First-principles data

[WC] Na2MgCl4 [Cmmm]: volume = 24.3 Å³ per atom
[r2SCAN] Sn2Pb2CGe3 [Pmm2]: volume = 26.7 Å³ per atom
[r2SCAN] CsIrSe2 [R3m]: volume = 25.7 Å³ per atom
[PBEsol] SrB2PtO6 [R-3], +3% (11-20) biaxial strain: volume = 11.8 Å³ per atom
[PBEsol] Sr3CaPb2Sn2O12 [P1]: volume = 13.7 Å³ per atom
[r2SCAN] AgBiSe [Pnma]: volume = 30.9 Å³ per atom
[PBEsol] La3P2S [Immm]: volume = 26.0 Å³ per atom
[HSE06] Cd3Zn2Se4Te [Cm], at 4 gigapascals: volume = 25.9 Å³ per atom
[PBEsol] Cu3Pt [I4/mmm]: volume = 12.4 Å³ per atom
[rigid-ion Morse (force field)] ordered Ba0.25Sr0.75O [Pm-3m], at 8 gigapascals: volume = 16.5 Å³ per atom
[vdW-DF-cx] Cu2ZnSiS4 [Pc]: volume = 18.2 Å³ per atom; vs lab value: Cu2ZnSiS4 (Pmn21): volume 18.26 Å³/atom (296 K, diffraction)
[r2SCAN] monoclinic ZrO2: volume = 11.8 Å³ per atom; vs lab value: volume 11.70 Å³/atom (diffraction)
[N12] YCuOSe [P4/nmm], at 10 GPa: volume = 14.3 Å³ per atom
[r²SCAN+SOC] B-Ta2O5, -0.5% (001) biaxial strain: volume = 11.9 Å³ per atom; vs lab value: unstrained Ta2O5 (Pmmm): volume 12.73 Å³/atom (diffraction)
[TM] Zr3N [P6_322]: volume = 18.1 Å³ per atom
[PET-OMat-S (machine-learned potential)] KLiMg2Bi2 [P4mm]: volume = 33.2 Å³ per atom
[PBEsol] ilmenite MgTiO3, under uniaxial strain of -2.4% in the [1-100] direction: volume = 10.1 Å³ per atom; vs lab value: unstrained MgTiO3 (R-3): volume 10.26 Å³/atom (diffraction)
[EAM (force field)] Fe5Co [P-62m]: volume = 11.6 Å³ per atom
[MACE-MPA-0 (machine-learned potential)] Sr6SnSiO2 [Fm-3m]: volume = 26.6 Å³ per atom
[PBEsol] SrCaOTe [P6_3mc]: volume = 27.2 Å³ per atom
[optB86b-vdW] Pd5AuAg2 [P2/m]: volume = 15.7 Å³ per atom
[HISS] AgZnSbO4 [I-4]: volume = 16.9 Å³ per atom
[r2SCAN] ullmannite-type IrBiS: volume = 19.7 Å³ per atom
[SCAN+rVV10] Hf4N [Pm-3m], under uniaxial strain of -2.25% in the [001] direction: volume = 17.4 Å³ per atom
[r2SCAN] SnGe9 [Cm]: volume = 24.0 Å³ per atom
[optB86b-vdW] InAu2Sb [R-3m]: volume = 22.9 Å³ per atom
[LDA] GeClBr [C2/m], at 1 GPa: volume = 24.6 Å³ per atom
[r²SCAN+D3(BJ)] TiPt2Se4Te2 [P-3m1], under uniaxial strain of +1% in the [11-20] direction: volume = 23.0 Å³ per atom
[HSE06] GaAl3AsSb3 [P3m1]: volume = 27.7 Å³ per atom
[PBEsol] LiCuAl2S4 [I-4]: volume = 18.7 Å³ per atom
[BLYP] InGaMo2O8 [P-3m1]: volume = 18.6 Å³ per atom
[PBEsol] BaCu2GeS4 [P3_121], +0.8% (0001) biaxial strain: volume = 21.2 Å³ per atom; vs lab value: unstrained BaCu2GeS4 (P31): volume 21.65 Å³/atom (diffraction)